DFT results

crystal, space group, case, experiment, functional, remark, V/N [Å³/atom]
MgInAlSe3S, #1, -, -, PET-OMAD-S (machine-learned potential), -, 26
NaGaSe2, #140, -, -, TM, -, 22
CaMgIn, P4/nmm, at 4 GPa, -, HSE06, -, 26
NbVPt3Zn, #139, -, -, r²SCAN+SOC, -, 15
InNiF6, #148, -, -, PET-OMat-S (machine-learned potential), -, 14
Ba2YAgO4, #123, -, -, vdW-DF3-opt1, -, 20
CsMg4PAs2, #123, +1% (100) biaxial strain, -, LDA, -, 25
LaZnAl, #74, -, -, PBEsol, -, 21
CdSe (cadmium selenide), #160, -, CdSe (P63mc): volume = 28.05 Å³/atom (diffraction), SevenNet-0+D3(BJ) (machine-learned potential), -, 29
GaAl2P3, #119, -2% (001) biaxial strain, -, GFN1-xTB (tight binding), -, 21
ordered Mg2.5Cd0.5Zn2Sn, #139, +2.4% (001) biaxial strain, -, r2SCAN, -, 20
ordered In2.5Al0.5P2Bi, #156, -, -, PBEsol, -, 28
Cd2MnS3, #186, +1% (11-20) biaxial strain, -, r2SCAN, not the ground state, 25
Ir2AuZn3, #65, -, -, SOGGA, -, 14
ScZrZn6, P-6m2, -, -, r²SCAN+D3(BJ)-ATM, -, 16
Y2ZnPd3, R-3m, -, -, MS1, -, 18
Nb2WSi6, #21, -, -, PET-OMat-S (machine-learned potential), -, 14
K2PbGeBr6, R3, at 1.5 GPa, -, r2SCAN, -, 33
TaN, P-62m, at 8 GPa, TaN (P-62m) at ambient pressure: volume = 11.34 Å³/atom (diffraction), rev-vdW-DF2, -, 11
Nb4VW3Al4, P2/m, -, -, r2SCAN, -, 16
Al3InO4, Amm2, -, -, SevenNet-l3i5 (machine-learned potential), -, 15
ZrSn2S2Se4, #156, uniaxial strain ∥ [0001]: -1.2%, -, HSE06+D3(BJ), -, 23
BaSrNCl, #160, -, -, HSE06, -, 25
Ti3Pt3Ge2Pb, #119, -, -, PET-OMAD-S (machine-learned potential), -, 18